Simulation summary

| Formula | Symmetry | System | measured | Method | Remark | Result |
|---|---|---|---|---|---|---|
| Rb2CaMgSb2 | P-4m2, #115 | fixed Rb2CaMgBi2 cell | - | DFT (r2SCAN) | doubtful | hole effective mass m_h* harmonically averaged over directions 0.908 m₀ |
| cubic BaSi2 | - | at p = 1.5 GPa | BaSi2 (P-3m1) at ambient pressure: volume 25.20 Å³/atom (diffraction) | DFT (PBEsol) | - | V/N 24.2 Å^3/atom |
| FeHfF6 | R-3, #148 | - | - | DFT (r2SCAN) | - | magnetization M 0.50 Bohr magnetons per atom |
| C2H6IP | Pbca, #61 | - | - | r2SCAN+D3(BJ) | - | CBM effective mass 1.61 m₀ |
| Pd6AuPt | P4/mmm, #123 | - | - | DFT (r2SCAN) | - | electronic density of states near the Fermi level (within about 0.2 eV) 1.762 states/eV per atom; G_VRH 45.34 GPa; Hill-averaged Young's modulus 126.1 GPa; c11 221.4 GPa; c12 178.7 GPa; c13 173.7 GPa |
| NbW3Co8 | P-4m2, #115 | - | - | optB86b-vdW | doubtful: it includes the strain energy of another functional's geometry | formation enthalpy -0.04 eV per atom |
| C28H24N2O4Se4 | P-1, #2 | - | - | HSE06+D3 | - | V/N 10.8 Å^3/atom |
| MoCrIr6 | P4/mmm, #123 | -4.5% strain applied along the [100] axis | - | PET-OMat-S (machine-learned potential) | - | strain energy 54.08 meV per atom; uniaxial stress (+ tensile, − compressive) -28.58 GPa |
| Au2Cu3NiIn2 | Amm2 | - | - | MACE-MPA-0 (machine-learned potential) | - | lowest optical phonon frequency at Γ (imaginary shown as negative) 39.24 cm⁻¹ |
| ScAlN2 | R-3m | - | - | DFT (r2SCAN) | - | formation enthalpy -1.77 eV per atom |
| Cu4InGaAl2S8 | Amm2, #38 | -1% strain applied along the [100] axis | - | PBE0-1/3 | - | calculated bandgap energy 3.39 eV |
| FeIrPt6 | I4/mmm | - | - | PET-OMat-S (machine-learned potential) | - | G_VRH 81.64 GPa; Hill-averaged Young's modulus 211.0 GPa; c11 255.4 GPa; c12 142.1 GPa; c13 120.7 GPa; c33 246.5 GPa |
| FePdS2 | P-6m2 | at 16 GPa | - | DFT (r2SCAN) | doubtful | magnetization M 0.57 Bohr magnetons per atom |
| SrTa4O11 | P6_322, #182 | +2% strain applied along the [1-100] axis | unstrained SrTa4O11 (P6322): a = 6.254, c = 12.332 Å (295 K, diffraction) | DFT (r2SCAN) | - | lattice parameter a 6.348 angstrom; lattice parameter c 12.35 angstrom; volumetric mass density 7.742 g/cc; nearest-neighbor distance averaged over all atoms 2.004 angstrom; minimum first-shell coordination distance d_min of Sr 2.520 angstrom; longest Sr–X distance (X = first-shell neighbor) 2.673 angstrom |
| NdCuPb | P6_3/mmc, #194 | - | - | TASK | not the ground state | magnetization M 1.19 Bohr magnetons per atom |
| Pd2CuSn4 | R-3m, #166 | ε_biax = +3% in the (11-20) plane | - | hybrid DFT (HSE06) | - | calculated bandgap energy 0.00 eV |